Computed values

crystal & space group & observed & theory & remark & result \\
\hline
sodium bismuth cadmium selenide NaBiCd$_2$Se$_4$ & P$\bar{3}$m1 & - & r²SCAN & - & ρ$_{calc}$ 5.71 g cm⁻³; decomposition energy (negative if stable) 40 meV per atom; cohesive energy of the solid 2.72 eV/atom \\
AgBAs$_2$S$_5$ & P2 & - & r²SCAN & - & ρ$_{calc}$ 3.17 g cm⁻³; decomposition energy (negative if stable) 113 meV per atom; cohesive energy of the solid 3.44 eV/atom \\
Co-Ni-Cu compound Co$_8$Ni$_3$Cu$_3$ & R$\bar{3}$m & - & r²SCAN & - & computed E$_g$ 0.00 eV \\
titanium beryllium arsenide TiBeAs & P4/nmm & - & r²SCAN & - & shear modulus μ 40 GPa; Young modulus 109 GPa \\
TlBiTe2 & R-3m & - & r²SCAN & - & mean atomic volume 35.7 Å³/atom \\
Li-Rh-Tl compound LiRh$_2$Tl & Fm$\bar{3}$m & - & r²SCAN & - & heat of formation -0.06 eV/atom \\
Cs2LiGdCl6 & Fm-3m & - & PBE & - & mean atomic volume 30.4 Å³/atom \\
K$_2$Zr(BO$_3$)$_2$ & R$\bar{3}$m & - & HSE06 & - & computed E$_g$ 5.31 eV \\
sodium triborate (NaB$_3$O$_5$) & Cc & - & PBE & - & net magnetic moment μ 0.00 μB per atom \\
magnesium nickel oxide MgNi$_3$O$_4$ & Pm$\bar{3}$m & - & r²SCAN+U fit to orders, Monte Carlo & - & Néel point from a spin-model fit to magnetic orders 337 K \\
zinc manganese chromium oxide Zn$_2$MnCr$_3$O$_8$ & P2/c & - & a study of an altermagnet's splitting in HSE06 (with r²SCAN's k-mesh correction) & from a coarse k-mesh & HSE06 mean altermagnetic band splitting 0.014 eV \\
rhenium manganese boride ReMnB & Pnma & - & PBE & - & mean atomic volume 10.3 Å³/atom \\
Sc3Mn2P3 & P4/nmm & - & PBEsol & - & heat of formation -1.17 eV/atom \\
silver antimony sulfide (AgSbS$_2$) & Fd$\bar{3}$m & AgSbS2 (miargyrite, C2/c): density 5.26 g/cm³ & r²SCAN & - & ρ$_{calc}$ 5.72 g cm⁻³; decomposition energy (negative if stable) 70 meV per atom; cohesive energy of the solid 3.02 eV/atom \\
MgZn2-type ZrTc$_2$ & - & - & r²SCAN & - & heat of formation -0.35 eV/atom \\
strontium osmium technetium oxide Sr$_3$Os$_2$Tc$_2$O$_{12}$ & C2 & - & r²SCAN & - & excess volume of the spin-polarised over the non-spin-polarised state 1.03 %; magnetic deformation Σ$_M$ 0.31 % \\
MnSb$_2$F$_{12}$ & R$\bar{3}$ & MnSb2F12 (P-1): volume 14.37 Å³/atom (diffraction) & r²SCAN+U & - & mean atomic volume 14.2 Å³/atom \\
Ca$_4$Gd$_3$At$_{17}$ & Cm & - & r²SCAN & the magnetic order is undecided & largest atom-resolved magnetic moment 7.03 μ_B; saturation magnetic polarisation J$_s$ 0.20 T; energetic preference for ferromagnetism over the lowest-lying alternative ordering 0.0 meV per magnetic atom \\
chromium manganese gallium silicide Cr$_4$MnGaSi$_2$ & I4/mcm & - & r²SCAN & - & ρ$_{calc}$ 6.09 g cm⁻³; decomposition energy (negative if stable) 53 meV per atom; cohesive energy of the solid 3.83 eV/atom; electronic DOS g(E$_F$) 0.51 per eV per atom \\
calcium rhodium aluminum silicide CaRhAl$_4$Si$_2$ & P4/mmm & - & r²SCAN & - & mean atomic volume 17.8 Å³/atom \\
RbGd2CuSe4 & Cmcm & - & r²SCAN & - & largest atom-resolved magnetic moment 6.98 μ_B; saturation magnetic polarisation J$_s$ 0.00 T; energetic preference for ferromagnetism over the lowest-lying alternative ordering -4 meV per magnetic atom \\
Co-Pt compound Co$_7$Pt & P4/mmm & - & r²SCAN & - & heat of formation -0.03 eV/atom \\
thorium vanadium oxide ThV$_2$O$_7$ & P6$_3$/mmc & - & r²SCAN+U & - & net magnetic moment μ 0.00 μB per atom \\
cadmium palladium oxide Cd$_2$PdO$_4$ & Pbam & - & r²SCAN & - & computed lowest direct bandgap 1.01 eV \\
MgTiH4 & P4/mmm & - & HSE06 & - & computed lowest direct bandgap 0.87 eV \\
sodium magnesium hydride Na$_3$MgH$_5$ & P4/mbm & - & r²SCAN & - & ρ$_{calc}$ 1.43 g cm⁻³; decomposition energy (negative if stable) 14 meV per atom; cohesive energy of the solid 2.13 eV/atom \\
lithium titanium oxide Li$_4$Ti$_3$O$_7$ & P1 & - & r²SCAN+U & - & ρ$_{calc}$ 3.75 g cm⁻³; decomposition energy (negative if stable) 2 meV per atom \\
Mg-Zr compound MgZr & Pm$\bar{3}$m & - & r²SCAN & - & K$_0$ 74 GPa \\
cesium mercury bromide CsHgBr$_3$ & Pm$\bar{3}$m & CsHgBr3 (trigonal noncentrosymmetric, P32): band gap 3.0 eV (powder, UV-vis diffuse reflectance) & HSE06 & - & computed E$_g$ 0.00 eV \\
Cs(PF$_6$)He$_2$ & Fm$\bar{3}$m & - & r²SCAN0 & - & computed E$_g$ 11.53 eV \\
wolframite-type GaTaO4 & P2/c & band gap 4.61 eV (powder, diffuse reflectance) & an optimally tuned hybrid with spin-orbit coupling & - & computed E$_g$ 5.74 eV \\
NaCuNb2S4 & P2/m & - & r²SCAN & - & decomposition energy (negative if stable) 33 meV per atom \\